First-principles data

Within r²SCAN+D3(BJ)-ATM, Hf₂Pt₂GeSn in #160 is found to have a lowest zone-center optical phonon frequency (negative if imaginary) of 76.29 1/cm, a one-third of the trace of the high-frequency dielectric tensor of 15.11 and a long-wavelength refractive index n_∞ averaged over polarisation directions of 3.888.
Within GGA-PBEsol, CsLiSe in #129 is found to have a static dielectric constant of 9.2.
Within HSE, SrAgBi in P-6m2 is found to have an atomic volume of 31.4 Å³/atom. In the lab, SrAgBi (P63/mmc) shows a volume of 29.10 Å³/atom (diffraction).
Within LDA, NaAgLiRhH₆ in #156 is found to have a one-third of the trace of the high-frequency dielectric tensor of 4.351, a long-wavelength refractive index n_∞ averaged over polarisation directions of 2.086 and a n_e − n_o of -0.378.